Simulation summary

In the lab, GdNi8Si3 (C2/c) shows a = 6.326, b = 13.725, c = 7.495 Å (Guinier powder X-ray diffraction, on the paper's own axes). Calculations on GdNi8Si3 (C2/c, monoclinic) with PBE+U yield a lattice constant a of 6.311 Å, a lattice constant b of 13.69 Å, a lattice constant c of 7.488 Å and a β of the conventional cell of 113.6 °.
With MACE-MPA-0 (machine-learned potential), we obtain for YLaAl2O6 (P-3m1, trigonal) a bulk modulus of 148 GPa.
Calculations on TaWSe4 (P-6m2, hexagonal) (ε_[11-20] = -1.5%, uniaxial) with PBE+D3(BJ) yield a volume of 20.3 Å³/atom.
Calculations on InGaBAs3 (P3m1) with PBE (remark: without LO-TO splitting) yield a top optical phonon of 598 cm-1.
With PBEsol, we obtain for GeSi2O6 (C2, monoclinic) (+1.5% (010) biaxial strain, out-of-plane dimension fixed) a calculated smallest direct gap of 4.432 eV.
Calculations on strontium hexaboride (Pm-3m, cubic) (at the lattice parameters of LaB6) with r2SCAN yield a mean distance to the nearest neighbour of 1.879 Å and a mean distance from the Sr site to its 24 nearest neighbours of 3.054 Å.
With PET-OMat-S (machine-learned potential), we obtain for Mn2HgTe3 (I-4m2, tetragonal) (remark: not the ground state) an elastic constant C44 of 17.36 GPa, a Poisson's ratio (Hill average) of 0.332, a longitudinal speed of sound in a polycrystal of 2.915 km/s, a transverse speed of sound in a polycrystal of 1.463 km/s and an elastic Debye temperature of 151.5 K.
Calculations on Cd2SSe (P-6m2, hexagonal) with SevenNet-0 (machine-learned potential) yield a volume of 22.6 Å³/atom.
With HSE06@PBE, we obtain for InGa2Al3P6 (Pm, monoclinic) (biaxial ε_∥ = +1.5%, (010) plane) a calculated band gap of 2.09 eV.
Calculations on PdPt3O3Te (Pm, monoclinic) with r2SCAN yield an energy of formation of -0.21 eV/atom.
Calculations on SnSiGe2 (R3m, rhombohedral) with PBE yield a volume of 26.3 Å³/atom.
Calculations on TiMo3 (R-3m, rhombohedral) with PBEsol yield a volume of 15.3 Å³/atom.
Calculations on Au2HgSn (P-6m2) (at 2 GPa) with PBEsol yield a density of states within about 0.4 eV of the Fermi level of 0.345 states/eV per atom.
Calculations on InB5N4P2 (Amm2, orthorhombic) with r2SCAN+D3(BJ) yield a density of states within about 0.4 eV of the Fermi level of 0.118 states/eV per atom.
With EAM (force field), we obtain for Fe3Pt2Ni3 (Pmmm, orthorhombic) (biaxial ε_∥ = -0.5%, (010) plane) a volume of 11.6 Å³/atom.
With PBEsol+D3, we obtain for HgZn3S2Te2 (P3m1, trigonal) (remark: doubtful: it includes the strain energy of another functional's geometry) an energy of formation of -0.41 eV/atom.